First-principles data

At the r2SCAN level, Ga2AlPAs2 in Pm shows an a of 6.858 Å, a lattice constant b of 3.960 Å, a c-axis lattice parameter of 9.698 Å, a ρ of 4.379 g/cm^3, an avg. NN distance rNN of 2.402 Å and a β angle of the conventional unit cell of 90.03 deg.
At the LDA level, HfPtSe4 in P2/m shows an enthalpy of formation of -0.78 eV atom⁻¹.
According to TPSS, Mg6SSeTe4 in P3 has a mh* (harmonic average over directions) of 0.518 m₀.
At the HSE06 level, an isolated sheet of GePbS2Se2 shows a computed VBM–CBM gap of 0.00 eV.
According to PBE, NbO6RuSr2 in P4/mmm (+3% biaxial strain in (001), no Poisson relaxation) has a mean density of states in a window of roughly ±0.2 eV centred on EF of 0.258 states/eV per atom, a maximum site-projected spin moment of 0.998 μ_B, an E(ε) − E(0) of 26.66 meV atom⁻¹ and an average in-plane stress (tensile positive) of 10.53 GPa.
According to LAK, Bi2RuAlO6 in I4/m has a mean density of states in a window of roughly ±0.2 eV centred on EF of 0.405 states/eV per atom, a spin polarization near EF of -96.51 % and a maximum site-projected spin moment of 0.779 μ_B.
According to GW (G₀W₀@PBE), MgO2Zn in P4/mmm has a computed minimum vertical band gap of 4.806 eV. As measured, MgO2Zn (alloy, P63mc) has a band gap of 4.5 eV (film).
According to PBE, GaIn3N5Sc in R3m has an average electron effective mass of 0.09 m₀.
At the PBE level, HfO4Si in C2/m (remark: without LO-TO splitting) shows a highest-frequency Γ mode without LO–TO splitting of 815 1/cm. Experimentally, HfO4Si (I41/amd) has a highest zone-centre phonon of 1022 cm⁻¹ (powder, Raman spectroscopy).
According to PBEsol, CuS3Sc2Se in P-6m2 has a mean density of states in a window of roughly ±0.2 eV centred on EF of 0.428 states/eV per atom and a maximum site-projected spin moment of 0.000 μ_B.
At the PW91 level, Al2AsGaSb2 in Pm (sheared by +1.5% between the [010] and [100] axes) shows an average electron effective mass of 0.04 m₀.
At the r²SCANh level, Sc2AlN3 in Immm (+1.5% biaxial strain in the (001) plane) shows a computed VBM–CBM gap of 1.60 eV.
At the PBEsol level, Ge2SiN4 in P21/m (-1.5% biaxial strain in the (001) plane) shows a V/N of 11.5 A^3/atom.
According to PW91, Co2Zr in Fd-3m has a mean density of states in a window of roughly ±0.2 eV centred on EF of 1.217 states/eV per atom.
At the PBEsol level, Pb5Sb in R32 shows an a of 5.961 Å, a c-axis lattice parameter of 17.05 Å, a ρ of 10.99 g/cm^3 and an avg. NN distance rNN of 3.432 Å.
At the LDA level, TiVW in Imma shows a V/N of 15.3 A^3/atom.
According to PET-MAD-S 1.6 (machine-learned potential), CGe2Si in P-4m2 (+1% axial strain in the [100] direction) has a lowest Γ-point phonon frequency excluding acoustic modes (imaginary reported as negative) of 143.4 1/cm.
According to PBE, MgO3Si in Ibam has an a of 9.549 Å, a lattice constant b of 10.89 Å, a c-axis lattice parameter of 5.513 Å, a ρ of 2.327 g/cm^3, an avg. NN distance rNN of 1.696 Å and a closest interatomic contact involving magnesium of 1.951 Å. Experiment gives MgO3Si (enstatite, Pbca) a density of 3.21 g/cm³ (specific gravity).
According to WC, SSeSn2 in P4/mmm (remark: without LO-TO splitting) has a highest-frequency Γ mode without LO–TO splitting of 100 1/cm.
At the PBE+U level, FeMn2O9Sc3 in P-1 shows an enthalpy of formation of -2.86 eV atom⁻¹.
At the LDA level, Al3AsP2 in P3m1 shows an average electron effective mass of 0.32 m₀.
According to PBEsol, Na4LiBr5 in I4/mmm (remark: without LO-TO splitting) has a highest-frequency Γ mode without LO–TO splitting of 271 1/cm.
According to PET-MAD-S 1.6 (machine-learned potential), TiRuIrAl in P4mm (+1.5% uniaxial strain along [001]) has a V/N of 14.2 A^3/atom.
According to PBE, Fe5Pt2Ni3 in P2/m has a magnetic moment per atom of 1.60 μB/atom.